Computed values

Crystal, Space group, System, expt., Functional, Remark, Result
BaZn₃Si, R3m, -, -, r2SCAN+SOC, -, cell volume per atom 23.0 A^3/atom
CaTeO₄, P2/c, -, -, GAM, -, calculated bandgap 2.12 eV
CsLuCdBr₆, P312, -, -, LAK, doubtful: it includes the strain energy of another functional's geometry, formation energy from the elements -1.92 eV per atom
Mg2NbRh4In, P4/mmm, -, -, PET-OMat-S (machine-learned potential), -, cell volume per atom 15.8 A^3/atom
La₂AgCd₃, P-6m2, at 1.5 GPa, -, MACE-MPA-0 (machine-learned potential), without LO-TO splitting, highest-frequency Γ mode without LO–TO splitting 128 cm-1
ScCoIr2B2, Cccm, -1% biaxial strain in the (010) plane, -, DFT (LDA), -, calculated bandgap 0.00 eV
BaCoO₂, Cmcm, -, BaCoO2 (P3121): volume = 16.62 Å³/atom (diffraction), DFT-HSE06, -, cell volume per atom 16.1 A^3/atom
Zn₄Cu, I4/mmm, -, -, BEEF-vdW, -, DOS near EF (about ±0.2 eV) 0.304 states/eV per atom
Ga₄PSb₃, Amm2, -, -, DFT-PBEsol, without LO-TO splitting, highest-frequency Γ mode without LO–TO splitting 311 cm-1
CdZn₃S₃Se, P3m1, -, -, DFT-r2SCAN, -, cell volume per atom 21.7 A^3/atom
LiSrP, P-6m2, "+2.4% biaxial strain in the (11-20) plane, other dimensions held", -, DFT-HSE06, -, calculated min. direct gap 1.707 eV; E_strain 8.671 meV per atom; mean in-plane normal stress in the tension-positive convention 2.443 GPa
SiGe₂P₄, Fd-3m, -, -, MACE-MPA-0 (machine-learned potential), -, mixing enthalpy with respect to Fd-3m Ge₃P₄ and Fd-3m Si₃P₄ 34.90 meV per atom; Poisson's ratio (Hill) 0.386; longitudinal wave speed cL in a polycrystal 5.424 km/s; transverse sound velocity vt of the polycrystalline aggregate 2.335 km/s; Debye temperature derived from elastic moduli 294.2 K